First-principles data

In the lab, ZnTe (F-43m) at ambient pressure shows a band gap of 2.39 eV (2 K). When cubic zinc telluride (ZnTe) in No. 216 (2 GPa) is calculated with HSE06@PBE, the calculated E$_g$ is 2.41 eV.
We ran LDA on HfMoC in P3m1 and found that its calculated E$_g$ is 0.00 eV.
Experimentally, unstrained PbS (Fm-3m) has a band gap of 0.39 eV (300 K). When rock salt lead monosulfide ((001)-plane biaxial strain: +3.6%, cell clamped out of plane) is calculated with r²SCAN, the calculated E$_g$ is 0.90 eV.
We ran r²SCAN+SOC on tetragonal NbTiHfN$_3$ in No. 107 and found that its calculated E$_g$ is 0.00 eV.
We ran r²SCAN on Li3In2 in R-3m and found that its calculated E$_g$ is 0.00 eV.
We ran HSE06@PBE on rock-salt MgS in Fm-3m and found that its calculated E$_g$ is 3.90 eV.
When trigonal Mg$_2$CaSb$_2$ in No. 164 (+0.5% isotropic strain within the (0001) plane) is calculated with HSE06, the calculated E$_g$ is 1.25 eV.
Measurements on GaP (F-43m) find a band gap of 2.24 eV (p-type). We ran GGA-PBEsol on cubic gallium monophosphide (cell parameters taken from AlP) and found that its calculated E$_g$ is 1.49 eV.